Simulation summary

LaBiSbO<sub>6</sub> [#2]
functional: r2SCAN+rVV10
volume: 14.3 Å³ per atom

AgHf<sub>2</sub>O<sub>3</sub>(BO<sub>3</sub>) [#15]
functional: r²SCAN
volume: 11.3 Å³ per atom

NiZn<sub>2</sub>As<sub>2</sub>Br<sub>2</sub> [#164]
functional: r2SCAN+rVV10
volume: 21.9 Å³ per atom

HfSn<sub>3</sub> [#51]
functional: r²SCAN
volume: 27.4 Å³ per atom

Cr3Si4O12 [C2]
functional: r2SCAN+U+rVV10
volume: 10.8 Å³ per atom

LiZnIn<sub>3</sub>Bi<sub>4</sub> [#156]
functional: r2SCAN+rVV10
volume: 32.4 Å³ per atom

Ag<sub>2</sub>PdAl [#99]
functional: r²SCAN
volume: 15.8 Å³ per atom

K<sub>2</sub>Ti<sub>5</sub>Se<sub>8</sub> [#6]
functional: r²SCAN
volume: 22.2 Å³ per atom

CaPt<sub>3</sub>P<sub>2</sub>F<sub>2</sub> [#12]
functional: r²SCAN
volume: 15.6 Å³ per atom

Cr3GaC [Cmcm]
functional: r²SCAN
volume: 11.8 Å³ per atom

Li<sub>3</sub>MgBiTe [#160]
functional: r2SCAN+rVV10
volume: 24.4 Å³ per atom

LiSr3OsO6 [R-3c]
functional: r²SCAN
volume: 13.7 Å³ per atom

GaHF<sub>4</sub> [#161]
functional: r2SCAN+rVV10
volume: 10.2 Å³ per atom

In5AlO4 [P2/m]
functional: r²SCAN
volume: 17.1 Å³ per atom

Sc2ZrO5 [P-1], no spin
functional: r²SCAN
volume: 11.7 Å³ per atom

Na<sub>2</sub>Mn<sub>9</sub>SiO<sub>12</sub> [#156]
functional: r2SCAN+U
volume: 13.2 Å³ per atom

Hf3PtC2 [P-3m1]
functional: r²SCAN
volume: 14.7 Å³ per atom

SnIrTeSe<sub>6</sub> [#2]
functional: r2SCAN+rVV10
volume: 27.5 Å³ per atom

BaMnSc<sub>2</sub>S<sub>5</sub> [#63]
functional: r²SCAN
volume: 23.8 Å³ per atom

cobalt pyroarsenate (Co<sub>2</sub>As<sub>2</sub>O<sub>7</sub>) [#162]
functional: r2SCAN+U
volume: 13.6 Å³ per atom
experimental value: Co2As2O7 (P-1): volume = 11.81 Å³/atom (295 K, diffraction)

Cu<sub>2</sub>NiO<sub>3</sub> [#13]
functional: r2SCAN+U
volume: 10.0 Å³ per atom

Ga<sub>2</sub>IrO<sub>5</sub> [#2]
functional: r²SCAN
volume: 11.3 Å³ per atom

Al<sub>6</sub>Ge [#38]
functional: r²SCAN
volume: 17.2 Å³ per atom

ZnHfRuO6 [P-31c]
functional: r²SCAN
volume: 11.2 Å³ per atom

Co13Pt3 [Imm2]
functional: r²SCAN
volume: 11.7 Å³ per atom

Ru3Au5 [P3m1]
functional: r²SCAN
volume: 16.1 Å³ per atom

Ba<sub>3</sub>GeSe<sub>5</sub> [#140]
functional: r²SCAN
volume: 31.1 Å³ per atom

cubic perovskite lanthanum aluminate
functional: r²SCAN
volume: 10.9 Å³ per atom
experimental value: volume = 11.08 Å³/atom (diffraction)

Ge<sub>2</sub>MoS<sub>7</sub> [#3]
functional: r2SCAN+rVV10
volume: 22.9 Å³ per atom

Mn<sub>2</sub>GaPo [#129]
functional: r²SCAN
volume: 22.0 Å³ per atom

In9B [P21/m]
functional: r²SCAN
volume: 24.6 Å³ per atom

trigonal BaTiIrO6 [#149]
functional: r²SCAN
volume: 14.9 Å³ per atom